r2SCAN+SOC predicts that intermetallic Rh2PtCoAl4 (space group R-3m, #166) has a computed band gap Eg of 0.00 eV.

evGW@r2SCAN gives the calcium strontium antimonide CaSr2Sb2 (space group P-3m1, #164) a computed smallest direct gap of 1.746 eV.

SevenNet-0 (machine-learned potential) predicts that intermetallic HfZrHgIn (space group I4/mmm, #139) (at 15 GPa) has a cell volume per atom of 19.0 Å^3/atom.

DFT-PBEsol gives Y2GeS (space group R-3m) a ΔHf of -1.56 eV per atom.

DFT-r2SCAN gives the beryllium zinc cadmium sulfide Be2ZnCdS4 (space group Pc, #7) (in the unit cell of Be2ZnCdSe4) a lowest Γ-point phonon frequency excluding acoustic modes (imaginary reported as negative) of 68.46 cm⁻¹.

TM gives K2MgZnSTe2 (space group Cm, #8) (remark: doubtful: it includes the strain energy of another functional's geometry) a ΔHf of -0.99 eV per atom.

OFR2 gives In2Ga2PSb3 (space group Cm, #8) (remark: doubtful: the gap is so narrow that the bands may be crossed or inverted) a computed band gap Eg of 0.05 eV.

DFT (LDA) predicts that the cesium sodium aluminum hydride Cs2NaAlH6 (space group Fm-3m, #225) (remark: without LO-TO splitting) has an ω_max(Γ) of 1434 cm⁻¹.

DFT-HSE06 gives the niobium zinc carbide Nb2ZnC (space group P63/mmc, #194) (+2% (10-10) biaxial strain) a computed band gap Eg of 0.00 eV.

PET-OMat-S+D3(BJ) (machine-learned potential) gives MoSiGe (space group P3212, #153) (remark: without LO-TO splitting) an ω_max(Γ) of 367 cm⁻¹.

DFT-PBEsol predicts that YPdSn (space group P-62m) (remark: without LO-TO splitting) has an ω_max(Γ) of 189 cm⁻¹.

mTASK gives Sr2CaSnTe2Se2 (space group P2/m, #10) a me* of 0.38 mₑ.

PET-OMat-S (machine-learned potential) gives the calcium tin oxide CaSnO3 (space group Cmcm, #63) a cell volume per atom of 12.7 Å^3/atom. As measured, CaSnO3 (Pm-3m) has a volume of 10.97 Å³/atom (diffraction).

DFT-HSE06 gives the cadmium scandium oxide CdSc3O (space group Pm-3m, #221) a lowest Γ-point phonon frequency excluding acoustic modes (imaginary reported as negative) of 146.2 cm⁻¹.

DFT-HSE06 predicts that Cs4OBrI (space group I4mm, #107) has a computed band gap Eg of 1.92 eV.

optPBE-vdW gives ReSSe (space group C2/m, #12) a computed band gap Eg of 0.00 eV. Experiment gives ReSSe (alloy, P-1) an optical gap of 1.39 eV (exciton peak in optical absorption).

DFT-PBEsol gives Li2BaSbP (space group I4mm, #107) a cell volume per atom of 22.6 Å^3/atom.

DFT-PBEsol predicts that LaPt3B (space group P4mm) has a bulk elastic modulus of 186 GPa.

PET-OMat-S (machine-learned potential) gives chalcopyrite CdGeP2 (space group I-42d) (+0.5% biaxial strain in the (001) plane) (remark: without LO-TO splitting) an ω_max(Γ) of 363 cm⁻¹.

CHGNet 0.3.0 (machine-learned potential) predicts that intermetallic Pt8NiPd (space group P4/m, #83) (-1.6% (001) biaxial strain) (remark: without LO-TO splitting) has an ω_max(Γ) of 155 cm⁻¹.

DFT-r2SCAN predicts that intermetallic ZrPd5 (space group Cmmm, #65) (remark: without LO-TO splitting) has an ω_max(Γ) of 201 cm⁻¹.

vdW-DF3-opt2 gives rhombohedral BaTiO3 (space group R3m, #160) a computed band gap Eg of 2.34 eV. Experimentally, BaTiO3 (P4mm) has a band gap of 3.3 eV (n-type).

DFT-HSE06 gives Ca2EuLa3Zn3In3 (space group Imm2, #44) a ΔHf of -0.45 eV per atom.

SCAN+rVV10 gives BiSb3Se6 (space group Cm, #8) a cell volume per atom of 28.2 Å^3/atom.

DFT-PBEsol predicts that Na2Mg2SbAs (space group P4/nmm, #129) (SL with (m, n) = (2, 2)) (remark: doubtful) has an average high-frequency dielectric constant of 9.193, a Tr(κL)/3 at 300 K of 1.722 W/(m·K), a κL perpendicular to c at 300 K of 2.142 W/(m·K), a phonon thermal conductivity along the c-axis at 300 K of 0.884 W/(m·K), an isotropic average of the lattice thermal conductivity tensor at 300 K in the absence of isotopic disorder of 1.772 W/(m·K) and a static refractive index n(0) averaged over directions of 3.032.

DFT (LDA) gives the hafnium zirconium titanium telluride HfZrTiTe6 (space group P312, #149) a DOS within ~0.2 eV of EF of 0.413 states/eV per atom.

DFT (LDA) predicts that Ge4SSeTe2 (space group R3m, #160) (at 6 GPa) has a computed band gap Eg of 0.23 eV.

DFT-r2SCAN predicts that CaHN (space group Pnma) (on the lattice of SrHN) has an average nearest-neighbour interatomic distance of 1.483 angstrom and an avg. NN distance at the Ca site (8 neighbors) of 2.694 angstrom.

MACE-MPA-0 (machine-learned potential) gives In3As2N (space group Cmc21, #36) a frequency of the highest optical mode at Γ in the computed cell of 437.4 cm⁻¹ and an InN–InAs mixing energy (P63mc endmembers as reference) of 52.79 meV atom⁻¹.

DFT-PBEsol gives intermetallic HfNb3 (space group P4/mmm, #123) a lowest Γ-point phonon frequency excluding acoustic modes (imaginary reported as negative) of 73.56 cm⁻¹.

DFT-r2SCAN predicts that LaInO3 (space group P63/mmc) (remark: without LO-TO splitting) has an ω_max(Γ) of 636 cm⁻¹.

HISS gives TaVIr2O8 (space group Immm) a computed band gap Eg of 0.00 eV.